DFT results

| formula | space group | case | functional | remark | result | lab value |
|---|---|---|---|---|---|---|
| hexagonal scandium monotelluride (ScTe) | P63/mmc, hexagonal | point defect Bi_Sc, 1-in-16 replacement | r2SCAN | - | substitution energy 3.78 eV | - |
| tetragonal Pt2CuAl | P4/mmm, tetragonal | point defect In_Cu, In doping level: 8.33% | SOGGA | - | average DOS within approximately ±0.4 eV of the Fermi level 0.212 states/eV per atom | - |
| hexagonal YNi2Al3 | P6/mmm, hexagonal | neutral point defect V_Al (site 1 of 2), 36-atom supercell, referenced to the pure elements | PBEsol | - | formation energy 2.93 eV | - |
| triclinic Sb2SeTe2 | P-1, triclinic | neutral point defect V_Sb (next to 2 Se and 4 Te), supercell of 30 atoms | rev-vdW-DF2 | - | mean outward displacement of first-shell atoms from the defect site -0.004 angstrom; largest displacement of a host atom 0.242 angstrom | - |
| IrCu7 | Fm-3m | neutral Cu-on-Ir antisite, 32-atom cell, Cu-rich | PBEsol | - | formation energy 0.06 eV | - |
| orthorhombic Sr2MgBi2 (100) | Cmc21, orthorhombic | 4.9 Å thick layer | HSE06 | - | calculated minimum direct band gap 0.826 eV | - |
| Ba2VS4 | P21/m | neutral S vacancy (site 2 of 3), 28-atom cell | PBEsol | - | average DOS within approximately ±0.4 eV of the Fermi level 0.441 states/eV per atom; spin polarization near the Fermi level 87.70 %; total magnetic moment per cell 6 μB; maximum local spin moment 1.619 μB | - |
| Sc5Sb4Se | Immm | neutral Sb interstitial, 30-atom cell | r2SCAN | doubtful: the result may have an error that comes from the set-up or the analysis | largest displacement of a host atom 2.648 angstrom | - |
| cubic Mg7Sc | Fm-3m, cubic | neutral point defect V_Sc, 64-atom host supercell, Sc-rich regime | LDA | doubtful: it includes the strain energy of another functional's geometry | formation energy 1.05 eV | - |
| orthorhombic Mg2OS | Pmmn, orthorhombic | point defect P_S, 1-in-8 replacement | PBEsol+D3(BJ) | - | total magnetic moment per cell 0.999 μB; maximum local spin moment 0.254 μB | - |
| rhombohedral Hf5Ga2N3 | R-3m, rhombohedral | neutral point defect Hf_i, 40-atom supercell, referenced to the pure elements | MACE-MPA-0 (machine-learned potential) | - | formation energy 1.27 eV | - |
| cubic Sr2HgGe | Fm-3m, cubic | neutral point defect V_Sr, supercell of 32 atoms | r2SCAN | - | mean outward displacement of first-shell atoms from the defect site -0.636 angstrom; largest displacement of a host atom 1.176 angstrom | - |
| monoclinic Mg2CdZnSe4 | Cm, monoclinic | - | MACE-MPA-0 (machine-learned potential) | without LO-TO splitting | maximum zone-center phonon frequency (no LO-TO splitting) 273 cm-1 | - |
| hexagonal niobium (Nb) | P63/mmc, hexagonal | (10-10) face, 14.1 Å thick layer | r2SCAN | - | surface energy σ 2.26 J/m2 | Nb (Im-3m): mean surface energy = 2.1 J/m² (high temperature, printed temperature unit doubtful) |
| monoclinic lanthanum cobalt manganite | - | - | HSE06 | - | net magnetic moment μ 0.60 Bohr magnetons per atom | saturation moment per atom = 0.568 μB (powder, 5 K, vibrating-sample magnetometry at 5 T) |
| orthorhombic BaMg2O3 | Immm, orthorhombic | - | r2SCAN | - | cell volume per atom 13.2 Å3/atom | - |
| rhombohedral CaPdCuGa (11-20) | R3m, rhombohedral | 12.8 Å thick layer | r2SCAN+SOC | - | average DOS within approximately ±0.2 eV of the Fermi level 0.499 states/eV per atom | - |
| monoclinic Ti4Mo3 (110) | C2/m, monoclinic | 8.0 Å thick layer | r2SCAN | - | surface energy σ 2.34 J/m2 | - |
| cubic strontium hexaboride (SrB6) | Pm-3m, cubic | - | PBEsol+D3(BJ) | - | calculated VBM–CBM gap 0.00 eV | band gap = 1.0 eV (cubic hexaboride (CaB6 type), 20 K, ARPES) |
| rhombohedral MnNiSTe | R3m, rhombohedral | neutral point defect Mn_Te, supercell of 28 atoms | r2SCAN | doubtful | average DOS within approximately ±0.4 eV of the Fermi level 0.435 states/eV per atom; spin polarization near the Fermi level 46.59 %; total magnetic moment per cell 29.92 μB; maximum local spin moment 4.412 μB | - |
| NaLiZnSe2 | C2/m | - | optB88-vdW | - | calculated VBM–CBM gap 1.67 eV | - |
| hexagonal LaIrSn | P-62m, hexagonal | - | MACE-MPA-0 (machine-learned potential) | - | cell volume per atom 23.4 Å3/atom | - |
| monoclinic InGa7P7As | Cm, monoclinic | neutral point defect Ga_P (site 1 of 4), supercell of 32 atoms | HSE06 | - | calculated largest gap near EF 1.265 eV; calculated HOMO-LUMO energy gap ΔEHL 0.000 eV | - |
| LiBa4Ta3O12 | Im-3m | neutral Ta vacancy, 40-atom cell | HSE06 | doubtful | calculated largest gap near EF 1.690 eV | - |
| Zr2NbIn | P4/mmm | - | PBEsol+DMFT | - | largest long-lived d-shell local moment in the paramagnetic state 0.183 μB; instantaneous d-shell moment (maximum over sites) 1.746 μB; mass enhancement m*/m 1.069 | - |
| Cd4O2TeSe | I-4 | - | LDA | doubtful: it includes the strain energy of another functional's geometry | E_form -0.73 eV/atom | - |
| Hf2CSn | R3m | (11-20) surface, 8.2 Å film | PBEsol | - | work function 3.74 eV | - |
| tetragonal CuAl3 | I4/mmm, tetragonal | point defect Hg_Al (site 1 of 2), 1-in-24 replacement | TM | - | average DOS within approximately ±0.4 eV of the Fermi level 0.369 states/eV per atom | - |
| monoclinic CaCu4In8 | C2/m, monoclinic | - | HSEsol | - | average DOS within approximately ±0.4 eV of the Fermi level 0.281 states/eV per atom | - |
| monoclinic Ba2Sr2Au4AsP3 | C2, monoclinic | - | HSE06 | - | cell volume per atom 25.0 Å3/atom | - |
| cubic MgPt7 | Fm-3m, cubic | point defect Cu_Pt (next to 12 Pt), 1-in-28 replacement | MACE-MPA-0 (machine-learned potential) | - | substitution energy -0.01 eV | - |
| ZnAl3 | - | slab model of the (110) surface, slab thickness ca. 8 Å, Miller indices {100} in the underlying cubic lattice, Ga substitution at the outermost Al positions | PBEsol | - | work function 4.51 eV | - |